DFT results

When Fe5Pt2Ni4Ag [Pmm2] (+2.25% shear strain between [010] and [001]) is calculated with LDA (VWN), the D(E) averaged from about 0.4 eV below to about 0.4 eV above E$_F$ is 0.936 states/eV per atom, the spin polarisation near the Fermi level is -40.49 % and the largest atomic spin magnetic moment is 2.762 μB.

We ran SevenNet-l3i5 (machine-learned potential) on B2 FeCo (+2.4% uniaxial strain along [001]) and found that its atomic volume is 11 A^3/atom. Experimentally, unstrained FeCo (Pm-3m) has a volume of 11.66 Å³/atom (diffraction).

When Zn$_3$CuO$_4$ [C2/m] is calculated with DFT (PBEsol), the net spin moment is 0.0 μ_B/atom.

We ran DFT (PBE) on a sheet of Sn3Ge5S3Se5 (remark: doubtful) and found that its E$_{vac}$ − E$_{VBM}$ is 4.8 eV.